Calculated properties

Q: What does r2SCAN give for ScCoNi4 [F-43m]?
A: The net magnetization is 0.55 Bohr magnetons per atom.

Q: What does BEEF-vdW give for ordered NiTe₀.₅S₀.₅ [C2/m] (compare: mixture)?
A: The E_f (BEEF-vdW) is -0.280 eV per atom, the standard deviation σ_BEEF of the formation energy E_f is 0.070 eV per atom, the spread in the energy relative to the mixture of competing phases is 16 meV per atom and the fraction of the ensemble in which it is lower in energy than the mixture of competing phases is 72 %.

Task: estimate the r2SCAN result for BaZrWN₄ [P1̄].
Answer: net magnetization 0.00 Bohr magnetons per atom

Task: estimate the r2SCAN+rVV10 result for aluminum phosphate (AlPO₄) [P4̄n2].
Answer: bulk modulus K 21 GPa
When AlPO4 (berlinite, P3121) is measured, the bulk modulus is 29.3 GPa (298 K, adiabatic, constant electric field).

Task: estimate the r2SCAN result for KLi₆Ni₂N₃ [P3̄m1].
Answer: net magnetization 0.00 Bohr magnetons per atom

Task: estimate the r2SCAN+U result for LaMoO₃ [Pnma].
Answer: shear modulus G 69 GPa and modulus of elasticity 183 GPa

Task: estimate the PBEsol+DMFT at 600 K with a fixed double counting result for Ni₃Mo₈N₁₂ [P3̄1m] (double counting: fixed, bands: pbesol, kelvin: 600).
Answer: magnetic-ion contribution to the states at the poorer edge of the DMFT gap (0 if there is no gap or a wide band sets it) 0.00 %

Task: estimate the HSE06 result for YOsO₄ [P2₁/c].
Answer: calculated energy band gap 2.14 eV

Q: What does r2SCAN give for Al₆ON₃ [P3m1]?
A: The formation energy from the elements is -1.43 eV per atom.

Task: estimate the r2SCAN+rVV10 result for Pd2HfTaSe6 [Cm].
Answer: D_calc 7.64 g/cc, energy relative to competing phases 69 meV per atom, cohesive energy 4.87 eV per atom and N(EF) 0.21 per eV per atom

Q: What does r2SCAN give for BaHf₅Sn₃ [Cmcm]?
A: The V/N is 26.6 Å3/atom.

Q: What does r2SCAN+U give for nickel tungstate (NiWO₄) [I4₁md]?
A: The bulk modulus K is 197 GPa.
Measurements on NiWO4 (monoclinic wolframite, P2/c) find a bulk modulus of 137 GPa (powder, high-pressure synchrotron XRD).

Q: What does r2SCAN+rVV10 give for YBiO [Cmcm]?
A: The net magnetization is 0.00 Bohr magnetons per atom.

Q: What does r2SCAN give for TiV [Pm-3m]?
A: The net magnetization is 0.00 Bohr magnetons per atom.

Q: What does r2SCAN give for LiMnAl₂ [P4/mmm]?
A: The D_calc is 3.31 g/cc and the N(EF) is 0.375 per eV per atom.

Q: What does r2SCAN+rVV10 give for YRuO₄(O₂)Cl [P2/m]?
A: The formation energy from the elements is -1.39 eV per atom.